Simulation summary

Crystal  Symmetry  System  expt.  Method  Remark  Result
InGaAsSb  Pmm2, No. 25  -1.2% isotropic strain within the (100) plane  -  PBEsol  -  a-axis lattice constant 4.323 angstrom; b-axis lattice constant 4.275 angstrom; cell length c 6.050 angstrom; ρ_calc 5.661 g cm⁻³; average nearest-neighbor distance ⟨d_NN⟩ 2.570 angstrom; shortest bond length from In to its first coordination sphere 2.626 angstrom
scandium tantalate (ScTaO₄)  P4̄m2, No. 115  -  -  PBE0  -  calculated E_g 4.90 eV
NaBiHf₂O₆  Fm3̄m, No. 225  -  -  HSE06@PBE  -  calculated E_g^dir 2.447 eV
anatase titanium dioxide  I4₁/amd, No. 141  -3% biaxial strain in (110), no Poisson relaxation  unstrained TiO2 (anatase, I41/amd): highest zone-centre phonon 639 cm⁻¹ (powder, Raman)  Buckingham (force field)  without LO-TO splitting  ω_max(Γ) 925 cm^-1